DFT results

As measured, unstrained MgGeO3 (Pbca) has an optical gap of 5.68 eV (polycrystal, 295 K, diffuse reflectance). Within PBE+D3, rhombohedral MgGeO3 [R32] (+1.6% (11-20) biaxial strain) is found to have a calculated energy gap of 2.79 eV. tetragonal Ba3Ge2 [P4_32_12] was studied in PBE+D3 (remark: doubtful), where its mh* (harmonic average over directions) equals 1.016 m0. Within DFT-LDA, CrSe2 [Fd-3m] is found to have a magnetic moment per atom of 0.72 μB per atom. Within rev-vdW-DF2, trigonal GaGe2SbTe5 [P3m1] is found to have a unit-cell edge length a of 4.195 Å, a c-axis lattice parameter of 16.77 Å, a crystal density of 6.334 g cm⁻³ and a mean NN distance of 2.928 Å. Within GW (G0W0 from PBE), cubic BaSrHfTiO6 [F-43m] is found to have a calculated energy gap of 4.05 eV. In the lab, unstrained PtS2 (P-3m1) shows a volume of 18.26 Å³/atom (diffraction). 1T-PtS2 (-1.2% (0001) biaxial strain) was studied in GFN1-xTB (tight binding), where its average volume per atom equals 16.0 Å³ per atom. Within PET-OMat-S (machine-learned potential), rhombohedral Li2Ag4ZnPb [R-3m] is found to have a lowest zone-center optical phonon frequency (negative if imaginary) of 36.58 cm⁻¹. hexagonal Ca3TiCAs2 [P-6m2] was studied in GGA-PBE, where its magnetic moment per atom equals 0.00 μB per atom. A free-standing 2D crystal of TaPtS3Se (biaxially strained in plane by +2%) was studied in GGA-PBE, where its calculated energy gap equals 0.00 eV. Within GGA-PBE, rhombohedral ZnSiN2 [R3m] is found to have a calculated energy gap of 0.59 eV. Within GGA-PBE, tetragonal TiVO4 [I-4m2] (+1.2% strain applied along the [001] axis) is found to have a magnetic moment per atom of 0.17 μB per atom. When PbTe (Fm-3m) is measured, the volume is 33.36 Å³/atom (120 K, diffraction). Within PW91, rock salt PbTe is found to have an average volume per atom of 35.1 Å³ per atom. tetragonal PbSnSTe [P4/mmm] was studied in PET-OMat-S (machine-learned potential), where its formation energy equals -0.32 eV per atom. Within GGA-PBE, rhombohedral LiSr3TaO6 [R-3c] is found to have a crystal density of 5.711 g cm⁻³, a mean NN distance of 2.167 Å, a unit-cell edge length a of 9.888 Å, a c-axis lattice parameter of 11.27 Å and a mean distance d_avg of the 6 nearest atoms from the Ta site of 2.011 Å. Experiment gives Ga2O3 (C2/m) a volume of 10.44 Å³/atom (273 K, diffraction). rhombohedral Ga2O3 [R3m] was studied in PET-OMat-S+D3(BJ) (machine-learned potential), where its average volume per atom equals 10.5 Å³ per atom. tetragonal SnBi [I-4m2] (+3.6% (100) biaxial strain) was studied in GGA-PBEsol, where its c-axis lattice parameter equals 3.353 Å, its crystal density equals 9.061 g cm⁻³, its mean NN distance equals 3.154 Å, its smallest first-neighbour distance of bismuth equals 3.154 Å, its longest Bi bond length in the first coordination shell equals 3.350 Å and its (100) out-of-plane strain equals -6.662 %.